Calculated properties

[r²SCAN] alpha-O5V2, ε_biax = -2.4% in the (001) plane: a-axis length = 3.464 Å, length of lattice vector b = 11.31 Å, length of lattice vector c = 4.510 Å, density = 3.418 g/cm^3, nearest-neighbor distance averaged over all atoms = 1.687 Å, shortest bond length from V to its first coordination sphere = 1.587 Å; vs experiment: O5V2 (alpha, orthorhombic layered, Pmmn): a = 11.512, b = 4.371, c = 3.564 Å (Pmnm setting, X-ray diffraction, on the paper's own axes); unstrained O5V2 (Pmmn): density 3367 kg/m³ (298 K)
[PBEsol] Y2Mo2O7 [Fd-3m]: average DOS within approximately ±0.4 eV of the Fermi level = 0.305 states/eV per atom, spin polarization around the Fermi energy = 74.11 %, highest spin moment of any atom = 1.686 μ_B
[PBEsol] Ti5TaC6 [C2/m]: E_f = -0.91 eV atom⁻¹
[PBE] rhombohedral BaO2Sr [No. 166], under 4 GPa pressure: atomic volume = 18.6 Å³/atom
[PET-OMat-S (machine-learned potential)] F4Si, free-standing 2D crystal (remark: without LO-TO splitting): highest optical phonon frequency at Γ = 1059 cm^-1
[MACE-MPA-0 (machine-learned potential)] monoclinic B2InN4Y [No. 8], under 10 GPa pressure: atomic volume = 10.3 Å³/atom
[r2SCAN+rVV10] HgRuAs2 [R3m]: computed electronic band gap = 0.00 eV
[PBEsol] monoclinic GaIn3N4 [No. 6], +3% uniaxial deformation along [010]: ΔE vs. the undeformed cell = 6.412 meV/atom, uniaxial stress (+ tensile, − compressive) = 4.765 GPa
[PET-MAD-S 1.6 (machine-learned potential)] MgZnHfSnO6 [R3], -1.2% uniaxial strain along [0001]: atomic volume = 11.3 Å³/atom
[SevenNet-l3i5 (machine-learned potential)] TiNbO4 [Imm2] (remark: without LO-TO splitting): highest optical phonon frequency at Γ = 646 cm^-1
[r²SCAN] B27 SiTi: average DOS within approximately ±0.2 eV of the Fermi level = 0.281 states/eV per atom
[r²SCAN] monoclinic Br10ClIRb12 [No. 12], under 4.5 GPa pressure: atomic volume = 29.9 Å³/atom